Formula	Symmetry	Case	Method	Remark	Result	observed
L10 platinum manganese	-	(110)-oriented surface	r²SCAN	-	vacuum work function 4.48 eV	-
potassium cesium antimonide	Fm3̄m, No. 225	(311)-oriented surface	r²SCAN+rVV10	-	specific surface energy 0.41 J/m²	-
Mg₂PN₃	Cmc2₁, No. 36	-	diffusion Monte Carlo on cohesion (with LDA's fixed nodes, against r²SCAN+rVV10)	-	ΔE_coh (DMC − DFT) -0.15 eV atom⁻¹	-
orthorhombic perovskite TbRhO₃	-	(100)-oriented surface	r²SCAN+U	-	specific surface energy 1.85 J/m²	-
PdSbO₄	Cmmm, No. 65	-	r²SCAN+rVV10	-	volume per atom 11.5 A^3/atom	-
MnAl₃	Cmcm, No. 63	(112)-oriented surface	r²SCAN	-	specific surface energy 1.17 J/m²	-
La₂Co₃	Cmce, No. 64	-	r²SCAN	-	volume per atom 20.0 A^3/atom	volume = 19.59 Å³/atom (diffraction)
Sr₂Zn₃Si	Fmmm, No. 69	-	r²SCAN	-	formation energy from the elements -0.35 eV atom⁻¹	-
LiMo2O4	Imma	-	r²SCAN+U+rVV10	-	calculated density 5.32 g/cm^3; E_hull (compound itself excluded from the hull) 45 meV/atom	-
Ac6PtTe5	C2/m	-	vdW-DF-cx	-	formation energy from the elements -1.46 eV atom⁻¹	-
Ca2Zn7Al	P-4m2	(112) surface	r²SCAN	-	vacuum work function 3.81 eV	-
Hg₃Te₂S	P3m1, No. 156	(112̄0)-oriented surface	r²SCAN+rVV10	-	valence band maximum below the vacuum level 5.23 eV	-
ZnMnS2	P3m1	-	the RPA on the spins' coupling (on r²SCAN+U's orbitals)	-	E_AFM − EFM (RPA) -71 meV per magnetic atom; single-anion-mediated magnetic coupling from the RPA -17.7 meV	-
Tb₅ThAs₆	C2/m, No. 12	-	r²SCAN+rVV10	4f moments left out	net spin moment 0.00 μ_B/atom	-
YZr2N	Cmmm	-	r²SCAN	-	formation energy from the elements -0.95 eV atom⁻¹	-
chromium uranate	Pbcn, No. 60	-	r²SCAN+U	-	formation energy from the elements -3.14 eV atom⁻¹	-
RaSbO₂I	Cmcm, No. 63	-	r²SCAN+rVV10	-	calculated density 6.55 g/cm^3; E_hull (compound itself excluded from the hull) -43 meV/atom; cohesive energy 4.37 eV atom⁻¹	-
ZrOTe	P4/nmm, No. 129	-	r²SCAN+rVV10	-	calculated density 6.53 g/cm^3; E_hull (compound itself excluded from the hull) 21 meV/atom; cohesive energy 6.19 eV atom⁻¹	-
calcite-type aluminum orthoborate	-	-	r²SCAN	-	net spin moment 0.00 μ_B/atom	-
AgZnInTe3	Cm	-	r²SCAN+rVV10	-	net spin moment 0.00 μ_B/atom	-
Pb2ZrTiO6	I4mm	-	an optimally tuned hybrid (PBE-based)	-	tuned SR EXX fraction 19.5 %; Wannier function spread (tuning orbital) 1.86 Å²	-
Ni2FeAl	Fm-3m	-	r²SCAN	-	volume per atom 11.6 A^3/atom	-
cobalt triphosphide skutterudite	-	-	the RPA on formation and cohesion (on r²SCAN's orbitals)	-	RPA atomization energy per atom 4.04 eV atom⁻¹	-
Ca₃Ga(BO₃)₃	R3̄, No. 148	-	HSE06	-	calculated smallest direct gap 6.59 eV; calculated Eg^SOC 6.56 eV	-
Ba₄FeNbO₈	Cmmm, No. 65	-	HSE06	-	calculated E_gap 2.96 eV	-
chalcopyrite MgSiP2	I-42d	-	LDA	-	calculated density 2.34 g/cm^3; E_hull (compound itself excluded from the hull) -37 meV/atom	density = 2.3 g/cm³ (chalcopyrite, 298 K, X-ray)
Ba₃Al₂P₄	Pnma, No. 62	-	r²SCAN	-	volume per atom 27.4 A^3/atom	-
InTeS	P2₁/c, No. 14	-	HSE06	-	calculated E_gap 0.49 eV	-
Ba2Ag2VF12	P-1	-	r²SCAN+U	-	calculated E_gap 1.13 eV	-
InAl2N3	Cmc21	-	r²SCAN	-	net spin moment 0.00 μ_B/atom	-
LiAl(PO₄)(OH)	P1̄, No. 2	-	r²SCAN	-	net spin moment 0.00 μ_B/atom	-
lithium zinc antimonide	F4̄3m, No. 216	-	r²SCANh	-	formation energy from the elements -0.48 eV atom⁻¹	-